Computed values

As measured, TiCu2K2S4 (P42/mcm) has a band gap of 2.04 eV (optical absorption). When tetragonal TiCu₂K₂S₄ (P4₂/mcm) is calculated with HSEsol, the theoretical least direct gap is 2.83 eV, the density is 3.28 g/cm³ and the energy above competing phases is -67 meV/atom.
When tetragonal GaLiNa₂P₂ (P-4m2) is calculated with HSEsol, the formation energy is -0.59 eV/atom.
When orthorhombic CdNa₂Se₂ (Ibam) is calculated with HSE, the formation energy is -0.99 eV/atom.
We ran r²SCAN on Sr2AgSb (Fm-3m) and found that its volume is 31.3 Å³/atom.
We ran r²SCAN+rVV10 on triclinic WVSn₂O₆ (P1) and found that its shear modulus is 34 GPa and its Young's modulus is 81 GPa.
We ran r²SCAN+rVV10 on CsGaTi2O6 (Immm) and found that its formation energy is -2.88 eV/atom.
Experimentally, AgVO3 (orthorhombic) has a density of 5200 kg/m³. When alpha-AgVO3 (C2/c) is calculated with GGA-PBEsol, the density is 4.80 g/cm³.
We ran r²SCAN on monoclinic Rb₃Se₂O₈ (C2/m) and found that its volume is 18.0 Å³/atom.